First-principles data

Within HSE12, ordered AlAs0.25Sb0.75 (Pmm2, no. 25) is found to have a calculated band gap of 1.7 eV.

Within HISS, SnSb2Te4 (R-3m, no. 166) is found to have a calculated band gap of 0.6 eV.

CsI2 (C2/m, no. 12) was studied in hybrid DFT (HSE06), where its calculated band gap equals 2.6 eV.

SnSi (F-43m) was studied in hybrid DFT (HSE06), where its calculated band gap equals 1.1 eV.

Within evGW0@PBEsol, tetragonal potassium azide (I4/mcm, no. 140) (-2% [100] uniaxial strain) is found to have a calculated band gap of 7.4 eV.

Within HISS, alpha-titanium (P63/mmc, no. 194) (ε_biax = +2.4% in the (10-10) plane, all other strains zero) is found to have a calculated band gap of 0.0 eV. Experimentally, unstrained Ti (P63/mmc) has a band gap of 0 eV (a metal, no gap).

Within B1WC, Al2In2AsSb3 (P3m1, no. 156) is found to have a calculated band gap of 0.5 eV.

Within hybrid DFT (HSE06), Hg2CuBS4 (I-4, no. 82) is found to have a calculated band gap of 1.3 eV.

Within QSGW, Mg2BaO3 (Immm, no. 71) (at a pressure of 8 GPa) is found to have a calculated band gap of 6.4 eV.

Within DFT (r2SCAN), SnYLa2 (P4/mmm, no. 123) is found to have a calculated band gap of 0.0 eV.

Ti2Rh (I4/mmm) was studied in r²SCAN+D3(BJ)-ATM, where its calculated band gap equals 0.0 eV. Experimentally, Ti2Rh (phase not stated) has a band gap of 0 eV (a metal, no gap).

La2Pt4ZnAg3 (C222) (+1% biaxial strain in the (100) plane) was studied in hybrid DFT (HSE06), where its calculated band gap equals 0.0 eV.

Within DFT (r2SCAN), monoclinic CaGe2O5 ((001)-plane biaxial strain: +1%) is found to have a calculated band gap of 3.4 eV.

Within DD-RSH-CAM, Mg2Si2PSbAs2 (C2, no. 5) is found to have a calculated band gap of 1.6 eV.

Hf3BC3 (P4/mmm, no. 123) was studied in HISS, where its calculated band gap equals 0.0 eV.

Within HISS, TiZn6O8 (Fm-3m, no. 225) (-1.5% [111] uniaxial strain) is found to have a calculated band gap of 4.4 eV.

AlAuOSe (Cmme) was studied in hybrid DFT (HSE06), where its calculated band gap equals 0.0 eV.

Within HISS, Mg6Zn2N (Fm-3m) is found to have a calculated band gap of 0.0 eV.

Within HSE12+SOC, V2Ti2CN3 (Imm2, no. 44) is found to have a calculated band gap of 0.0 eV.

Within PBEsol+DMFT, GaVHf (P4/nmm, no. 129) is found to have a calculated band gap of 0.0 eV.

Within PBEsol+DMFT, Cu3CoNiTa (R3m, no. 160) is found to have a calculated band gap of 0.0 eV.

Within rev-vdW-DF2, MgLuNO (P4/mmm, no. 123) (ε_biax = +3% in the (110) plane, all other strains zero) is found to have a calculated band gap of 0.9 eV.

Cu3CdO4 (R3m, no. 160) was studied in hybrid DFT (HSE06), where its calculated band gap equals 0.0 eV.

Within hybrid DFT (HSE06), ScAl5N6 (P31m) is found to have a calculated band gap of 5.3 eV.

Within DFT-PBEsol, Ni3Sn4 (C2/m) (+3.6% shear strain between [010] and [100]) is found to have a calculated band gap of 0.0 eV. When unstrained Ni3Sn4 (C2/m) is measured, the band gap is 0 eV (metallic, no gap).

Within DD-r²SCANH, SnHf3O8 (P-43m, no. 215) is found to have a calculated band gap of 6.5 eV.

Within PBEsol+DMFT, tau-manganese aluminum (P4/mmm, no. 123) (-0.5% [100] uniaxial strain) is found to have a calculated band gap of 0.0 eV.

Zn3Hg2S2Te3 (Imm2, no. 44) (-2% [100] uniaxial strain) was studied in HSE12+SOC, where its calculated band gap equals 0.7 eV.

Lu4Ba3O9 (R3, no. 146) ((10-10)-plane biaxial strain: -1.2%) was studied in hybrid DFT (HSE06), where its calculated band gap equals 5.0 eV. Measurements on unstrained Lu4Ba3O9 (R3) find a band gap of 5.64 eV (powder, diffuse reflectance).

Within hybrid DFT (HSE06), cubic perovskite potassium tantalate is found to have a calculated band gap of 3.5 eV. Experiment gives KTaO3 (Pm-3m) a band gap of 3.5 eV (n-type).

Within mBEEF, SnPd2Cu (P4/mmm, no. 123) is found to have a calculated band gap of 0.0 eV.

Within evGW0@PBEsol, Hf2ZrS6 (Cm) is found to have a calculated band gap of 2.0 eV.